First-principles data

Pb2SSe in R-3m, rhombohedral by GGA-PBEsol => formation energy per atom -0.56 eV atom⁻¹
SnGe in P3m1, -2.4% biaxial strain in the (0001) plane by PET-OMat-S (machine-learned potential) => V/N 29.1 Å³ per atom
PbGe2C in R3m, rhombohedral by rev-vdW-DF2 => V/N 22.0 Å³ per atom
wurtzite ZnSe by GGA-PBEsol (remark: doubtful) => single-crystal elastic constant C44 23.30 GPa, VRH Poisson's ratio 0.321, longitudinal sound velocity vl (polycrystalline) 4.442 km s⁻¹, transverse elastic wave velocity in the polycrystal 2.283 km s⁻¹, elastic-constant Debye temperature TD 270.3 K [lab value: ZnSe (F-43m): longitudinal speed of sound = 4.58 km/s, transverse speed of sound = 2.46 km/s, Debye temperature = 273 K; ZnSe (sphalerite, F-43m): Poisson's ratio = 0.28 (CVD material)]
PSe in P-3m1, trigonal, +2.25% uniaxial strain along [11-20] by PBE+D3(BJ) => calculated electronic band gap 0.00 eV
cinnabar-type HgO, +0.75% uniaxial strain along [1-100] by PBE+D3(BJ) => lowest optical phonon frequency at Γ (imaginary shown as negative) 37.43 cm⁻¹, ⟨ε∞⟩ 6.140, n∞ (orientational average) 2.478 [lab value: unstrained HgO (montroydite, Pnma): refractive index = 2.5 (at 589 nm)]
GaTiO3 (gallium titanium oxide) in Pm-3m, cubic by r²SCAN => V/N 11.3 Å³ per atom
In3PAs2 in I-4m2, tetragonal by DFT-LDA => V/N 26.4 Å³ per atom
Ta2Nb2AsP3 in C2 by PET-OMAD-S (machine-learned potential) => bulk modulus B 183 GPa
CaFeCO2 in P4/mmm by GGA-PBE => V/N 11.4 Å³ per atom
Ba2ZrSnO6 (barium zirconium tin oxide) in P4/mmm, tetragonal by MACE-MPA-0 (machine-learned potential) => formation energy per atom -2.86 eV atom⁻¹
zinc-blende ScN by GW (G₀W₀@PBE) => calculated smallest valence-to-conduction band gap at the same k-point 3.450 eV [lab value: ScN (rock-salt, Fm-3m): smallest direct gap = 2.1 eV]
Li2NbBiO6 (lithium niobium bismuth oxide) in R3, rhombohedral, R3 order with 50% unlike pairs by SCAN (remark: doubtful: it includes the strain energy of another functional's geometry) => ΔE relative to the R3 ordered structure (46% unlike pairs) 86.42 meV per atom
CaTiO3 (calcium titanium oxide) in Pm-3m, cubic, on the lattice of SrTiO3 by PBE+SOC => calculated smallest valence-to-conduction band gap at the same k-point 2.300 eV [lab value: unstrained CaTiO3 (orthorhombic perovskite, Pnma): smallest direct gap = 3.5 eV (Gamma-Gamma, approximate)]
Heusler InNi2Mg, +0.75% biaxial strain in the (001) plane by GGA-PBE => calculated density 7.171 g/cm3, ⟨dNN⟩ 2.682 Å, min. In–1NN distance 2.682 Å, longest center-to-vertex distance in the In coordination polyhedron 2.682 Å, out-of-plane strain normal to (001) -1.216 %
AlGaO3 (aluminum gallium oxide) in R3c, rhombohedral by GLLB-SC => calculated smallest valence-to-conduction band gap at the same k-point 6.515 eV [lab value: AlGaO3 (alloy, R-3c): band gap = 6.45 eV (film, XPS energy-loss onset)]
CdZn5O6 (cadmium zinc oxide) in Cm, monoclinic, +1.6% uniaxial strain along [001], other dimensions held by GGA-PBEsol => strain energy 1.595 meV per atom, uniaxial stress σ (positive in tension) 2.869 GPa
NbSiC2 in P3m1 by PET-OMAD-S (machine-learned potential) => bulk modulus B 198 GPa
Ta2VMoC2 (tantalum vanadium molybdenum carbide) in P3m1, trigonal by PET-OMAD-S (machine-learned potential) => bulk modulus B 238 GPa
orthorhombic ZnSiN2 by GGA-PBEsol => electron band mass 0.33 mₑ
Sc3In2AlN6 (scandium indium aluminum nitride) in P3m1, trigonal, +1.5% biaxial strain in the (0001) plane, other dimensions held by GGA-PBEsol => calculated electronic band gap 0.68 eV
BaAg2Se2 (barium silver selenide) in I4/mmm, tetragonal, +2% biaxial strain in the (001) plane by SevenNet-0 (machine-learned potential) (remark: without LO-TO splitting) => highest phonon wavenumber at q = 0 (without LO–TO splitting) 138 cm⁻¹
L10 GaTi, +2.4% biaxial strain in the (001) plane by SCAN => V/N 15.8 Å³ per atom
SnSi3C2Ge2 in Pmm2, orthorhombic, +2.4% biaxial strain in the (100) plane, other dimensions held by GGA-PBEsol => electronic DOS in a window of about ±0.2 eV centered on the Fermi energy 0.239 states/eV per atom, strain energy 13.68 meV per atom, avg. in-plane stress (+ = tension) 5.436 GPa
HfTiSe4 (hafnium titanium selenide) in P-3m1, trigonal, +3% uniaxial strain along [11-20], other dimensions held by r²SCAN+D3(BJ) => strain energy 7.410 meV per atom, uniaxial stress σ (positive in tension) 3.453 GPa
LaGe (lanthanum germanide) in Pnma, orthorhombic by r²SCAN => V/N 26.9 Å³ per atom [lab value: LaGe (Cmcm): volume = 26.46 Å³/atom (diffraction)]
Mo3FeN4 in P2/m by GGA-PBE => lattice parameter a 4.943 Å, lattice parameter b 2.844 Å, unit-cell parameter c 5.589 Å, calculated density 8.448 g/cm3, ⟨dNN⟩ 2.131 Å, conventional-cell β 90.99 deg
Cs2Tl2Br3Cl3 in Fmm2 by GGA-PBEsol => formation energy per atom -1.30 eV atom⁻¹
MoSeS in P-3m1, -1% uniaxial strain along [11-20] by r²SCAN+D3(BJ) => mean lateral strain ε_lat 0.194 %
AlB7N8 in P-6m2, at 1.5 GPa by PBE+D3(BJ) => V/N 9.5 Å³ per atom
cubic AlP, +2% biaxial strain in the (001) plane by GGA-PBEsol => strain energy 6.159 meV per atom, avg. in-plane stress (+ = tension) 2.365 GPa
PbSnSSe in P3m1, trigonal by DFT-LDA => formation energy per atom -0.42 eV atom⁻¹